DFT results

r2SCAN, corrected for spin-orbit coupling gives Ag2I3O11V (space group Pbca) a calculated band gap of 1.0 eV.
an optimally tuned hybrid with spin-orbit coupling gives SbSBr (space group Pnma) (on the r2SCAN+rVV10 structure) a calculated band gap of 2.4 eV. As measured, SbSBr (Pnma) has a band gap of 2.22 eV.
CAM-B3LYP predicts that AsK3Se11Ta2 (space group Cc) (at the r2SCAN+rVV10 geometry) has a calculated band gap of 4.6 eV.
LC-ωPBE predicts that Cd4As2Br3 (space group Pa-3) (on the r2SCAN+rVV10 structure) has a calculated band gap of 6.4 eV.
GLLB-SC predicts that delta-yttrium sulfide (space group P21/m) (structure relaxed at the r²SCAN level) has a calculated band gap of 3.2 eV. When it is measured, the band gap is 2.58 eV (monoclinic).
BEEF-vdW gives orthorhombic silicon diselenide (space group Ibam) a calculated band gap of 2.1 eV. In experiments on SiSe2 (phase not stated), the band gap is 2.4 eV.
RPBE gives rock-salt KCl (space group Fm-3m) a calculated band gap of 5.1 eV. As measured, it has a band gap of 8.5 eV.
G₀W₀@r2SCAN, plus r2SCAN's shift by spin-orbit coupling predicts that marcasite-type osmium diphosphide (space group Pnnm) (structure relaxed at the r²SCAN level) has a calculated band gap of 1.1 eV. As measured, it has an optical gap of 1.2 eV (ceramic, 298 K, approximate, sintered sample, diffuse reflectance).
LDA gives NaCl-type ytterbium monoselenide a calculated band gap of 0.0 eV. As measured, it has a band gap of 1.45 eV (upper end of a quoted experimental range).
HSEsol gives HgCr2Se4 (space group Fd-3m) a calculated band gap of 0.3 eV. In the lab, it shows a band gap of 0.3 eV (20 K, ARPES).
RPBE predicts that vanadium(III) chloride (space group R-3) (remark: it relaxed far from the starting structure) has a calculated band gap of 0.0 eV. Experiment gives VCl3 (R-3) a band gap of 2.08 eV (film, 1 layer, 4.3 K, scanning tunnelling spectroscopy).
HSE06 predicts that stibnite Sb2S3 (space group Pnma) (on the r2SCAN+rVV10 structure) has a calculated band gap of 1.8 eV. In the lab, Sb2S3 (Pnma) shows a band gap of 1.7 eV (0 K).
optB86b-vdW predicts that LiSAF (space group P-31c) has a calculated band gap of 7.5 eV. In the lab, LiSrAlF6 (P-31c) shows an optical gap of 10.4 eV (optical absorption edge).
HSEsol gives bismuth oxyselenide (space group I4/mmm) a calculated band gap of 1.1 eV.
PBEsol gives Li2In2SiSe6 (space group Cc) a calculated band gap of 1.5 eV. When it is measured, the band gap is 2.54 eV (powder).
HSEsol gives alpha-copper gallium oxide a calculated band gap of 2.5 eV. As measured, CuGaO2 (R-3m) has a band gap of 2.55 eV (powder, optical absorption).